Simulation summary

When MgCu2GeTe4 (I-42m) (at 2 GPa) is calculated with HSE06 hybrid DFT, the computed band-gap energy is 1.01 eV.

When orthorhombic NiGe (Pnma, #62) (+0.8% isotropic strain within the (010) plane) is calculated with GGA-PBEsol, the lowest Γ-point phonon frequency excluding acoustic modes (imaginary reported as negative) is 106.7 cm^-1.

When NaCl-type InAs (-1.5% uniaxial strain parallel to [110]) is calculated with GGA-PBEsol, the lowest Γ-point phonon frequency excluding acoustic modes (imaginary reported as negative) is 120.3 cm^-1.

We ran SevenNet-0 (machine-learned potential) on YTi<sub>2</sub>N<sub>3</sub> (I4/mmm, #139) (at p = 1.5 GPa) and found that its lowest Γ-point phonon frequency excluding acoustic modes (imaginary reported as negative) is 154.8 cm^-1.

When CuCdGaS<sub>3</sub> (Cm, #8) (+3% isotropic strain within the (001) plane) is calculated with PBE0, the computed band-gap energy is 2.02 eV.

When BaCaGeS4 (P2_1/m) is calculated with GGA-PBEsol, the average electronic part of the relative permittivity is 5.406 and the mean long-wavelength refractive index is 2.325.

We ran SevenNet-0 (machine-learned potential) on Lu3BiSb2O6 (C2/m) and found that its maximum zone-centre vibrational frequency of the computational cell is 514.4 cm^-1 and its mixing energy relative to LuBiO<sub>2</sub> and LuSbO<sub>2</sub> in the R-3m structure is -2.748 meV atom⁻¹.

We ran GGA-PBEsol on Ba<sub>2</sub>LaNdN<sub>2</sub> (P4mm, #99) and found that its cell volume per atom is 31.6 Å^3/atom.

When B20 RuSi is calculated with HSE06 hybrid DFT, the cell volume per atom is 12.8 Å^3/atom.

When V<sub>4</sub>GaSiN<sub>2</sub> (P-6m2, #187) is calculated with TM, the electronic DOS in a window of about ±0.2 eV centered on the Fermi energy is 0.839 states/eV per atom.

When 3R-WS<sub>2</sub> (R3m, #160) (+2.4% uniaxial strain parallel to [1-100]) is calculated with rev-vdW-DF2 (remark: doubtful: two programs disagree under rev-vdW-DF2), the κ<sub>L</sub>,c(300 K) is 2.967 W m-1 K-1. Measurements on unstrained WS2 (P63/mmc) find a thermal conductivity of 2.9 W/(m K) (along c, 295 K, frequency-domain thermoreflectance).

When CoMoCu (P4/nmm, #129) (lattice fixed to that of TiMoCu) is calculated with PET-OMat-S (machine-learned potential) (remark: without LO-TO splitting), the ω<sub>max</sub>(Γ) is 185 cm^-1.